Task: estimate the DFT (LDA) result for 2H β-gallium selenide.
Answer: atomic volume 23.5 Å³ per atom
In experiments on GaSe (P63/mmc), the volume is 24.24 Å³/atom (diffraction).

Q: What does PET-MAD-S 1.6 (machine-learned potential) give for HfSi3C4 [Pm] (at 3 GPa)?
A: The atomic volume is 12.5 Å³ per atom.

Task: estimate the CHGNet 0.3.0 (machine-learned potential) result for Ni6Nb7 [R-3m, rhombohedral].
Answer: atomic volume 14.7 Å³ per atom

Q: What does DFT (LDA) give for GeSc2TeS3 [Imm2, orthorhombic]?
A: The atomic volume is 21.2 Å³ per atom.

Task: estimate the rigid-ion Morse (force field) result for Ti3ZrO8 [P2/m, monoclinic].
Answer: atomic volume 11.0 Å³ per atom

Task: estimate the revPBE+D3(BJ) result for SnSi3C2Ge2 [P3m1, trigonal].
Answer: atomic volume 16.7 Å³ per atom

Q: What does PET-OMAD-S (machine-learned potential) give for InSc5N6 [Cm]?
A: The atomic volume is 13.4 Å³ per atom.

Q: What does DFT-PBE give for SnZrBa2O6 [Fm-3m, cubic] (ε_biax = -1% in the (001) plane)?
A: The atomic volume is 14.7 Å³ per atom.